* RuCoRh (I4mm): PBEsol density 11.78 g/cm³, mean distance to the nearest neighbour 2.536 Å, lattice constant a 2.619 Å, mean distance from the Rh site to its 12 nearest neighbours 2.620 Å
* Si₃Ge₂Sn (P3m1, no. 156), +1% biaxial strain in the (0001) plane: PET-MAD-S 1.6 (machine-learned potential) lowest optical phonon at the zone centre (negative if imaginary) 58.71 cm⁻¹
* Hf₂TiNiSi₈ (Pm, no. 6): PET-OMat-S (machine-learned potential) volume 15.3 Å³/atom
* MgZnTe₂ (P-4m2, no. 115): PET-OMat-S (machine-learned potential) volume 32.0 Å³/atom
* GaCl₂ (gallium dichloride) (Pnna, no. 52): PET-OMat-S (machine-learned potential) volume 31.7 Å³/atom [experiment: volume 27.92 Å³/atom (diffraction)]
* Fe₄Co₃Pd (Cmmm, no. 65): MACE-MPA-0 (machine-learned potential) (remark: without LO-TO splitting) highest zone-center phonon 261 cm-1
* W₄PtSi₇ (Amm2, no. 38), at 4 GPa: PBEsol density of states within about 0.4 eV of the Fermi level 0.422 states/eV per atom
* YNiGa (Pnma): PBE largest spin moment on one atom 0.000 μB
* Fe9PtPd2 (P4/mmm), -1% biaxial strain in the (001) plane: PBEsol density of states within about 0.4 eV of the Fermi level 1.145 states/eV per atom, spin polarisation near the Fermi level -44.44 %, largest spin moment on one atom 2.683 μB, energy relative to the unstrained cell 0.749 meV/atom, mean in-plane stress, positive in tension -1.038 GPa
* MgCdTe2 (P-4m2): PBE+D2 volume 34.0 Å³/atom
* Hf₂SnGeO₈ (Immm, no. 71), at 7.5 GPa: MACE-MPA-0 (machine-learned potential) (remark: without LO-TO splitting) highest zone-center phonon 795 cm-1
* SrO (P4/nmm): r2SCAN+rVV10 calculated band gap 4.15 eV [experiment: SrO (Fm-3m): band gap 5.8 eV]
* NbWCo₄ (F-43m, no. 216), -2.25% uniaxial strain along [110], other dimensions held: PBEsol (remark: doubtful) energy relative to the unstrained cell 9.641 meV/atom
* LuGaO₃ (C2/m, no. 12): SevenNet-l3i5 (machine-learned potential) (remark: without LO-TO splitting) highest zone-center phonon 688 cm-1
* Sn₃S₄Se₂ (P3m1, no. 156): PBE+D3(BJ) hole mass (harmonic mean over directions) 0.684 m_e
* NaLiClBr (R3m), -2.25% uniaxial strain along [0001]: PBE volume 21.8 Å³/atom
* Pd₅NiGe₃ (Amm2, no. 38), -0.8% biaxial strain in the (001) plane: r²SCAN longest distance from Ni to its first shell of neighbours 2.389 Å, strain normal to the (001) plane 1.037 %
* LaPdFeGe₂ (F222, no. 22): PBEsol longest distance from Ge to its first shell of neighbours 2.600 Å
* NiAuPb4 (I422): MACE-MPA-0 (machine-learned potential) (remark: without LO-TO splitting) highest zone-center phonon 111 cm-1
* SbVTe₄ (Pmn2₁, no. 31): PBE+D3(BJ) volume 26.1 Å³/atom
* zinc-blende gallium nitride (F-43m, no. 216), at 3 GPa: r²SCAN electron effective mass 0.18 m_e [experiment: GaN (zincblende, F-43m) at ambient pressure: electron mass 0.15 m_e (band edge)]
* α-Zr₂N₂S, +2.4% biaxial strain in the (11-20) plane, other dimensions held: PET-OMat-S+D3(BJ) (machine-learned potential) lowest optical phonon at the zone centre (negative if imaginary) 149.5 cm⁻¹
* Pt₄GeSi₃ (Pm, no. 6): PBE (remark: doubtful: it includes the strain energy of another functional's geometry) formation energy -0.59 eV/atom
* Mo₂Al (I4/mmm, no. 139): r²SCAN density 7.832 g/cm³, mean distance to the nearest neighbour 2.678 Å, lattice constant a 3.227 Å, lattice constant c 8.913 Å, mean distance from the Mo site to its 4 nearest neighbours 2.631 Å
* Pb2HfTiO6 (P4mm): MACE-MPA-0+D3(BJ) (machine-learned potential) formation energy -2.65 eV/atom
* MnNiCl2I2 (Cm), +2.4% uniaxial strain along [001]: LDA largest spin moment on one atom 4.368 μB, energy relative to the unstrained cell 2.500 meV/atom, uniaxial stress, positive in tension 1.457 GPa
* Hf₃ZrNb₂N₆ (P3m1, no. 156), -1.2% biaxial strain in the (0001) plane: PBE density of states within about 0.4 eV of the Fermi level 0.374 states/eV per atom, mean in-plane stress, positive in tension -4.672 GPa
* CuPt-ordered InGaSb₂ (R3m, no. 160), -2.25% biaxial strain in the (0001) plane: PBE lattice constant a 4.444 Å, lattice constant c 22.57 Å, density 5.525 g/cm³, mean distance to the nearest neighbour 2.719 Å, shortest distance from Sb to its first shell of neighbours 2.686 Å, longest distance from Sb to its first shell of neighbours 2.861 Å
* L12 Pt₃Al, -1.5% uniaxial strain along [110]: SCAN density of states within about 0.2 eV of the Fermi level 0.522 states/eV per atom, mean Fermi velocity 4.055 10⁵ m/s
* Zn₂SeTe (R3m, no. 160), +1% uniaxial strain along [0001]: RPBE volume 29.0 Å³/atom
* Y₃ScO₆ (R3, no. 146), +1% biaxial strain in the (10-10) plane: r2SCANh (remark: doubtful: the step to a band edge, which was taken from another method's bands, may not hold here) calculated band gap 6.06 eV
* CoAuSn₈ (C222, no. 21): r²SCAN (remark: doubtful: it includes the strain energy of another functional's geometry) formation energy 0.05 eV/atom